Formula	Space group	Case	Functional	Volume [Å³/atom]	expt.
LaYW2N6	Amm2	-	DFT-PBEsol	14	-
2H-molybdenum ditelluride	-	(0001) biaxial strain, ε = -1%	rev-vdW-DF2	25	unstrained MoTe2 (P63/mmc): volume = 24.96 Å³/atom (diffraction)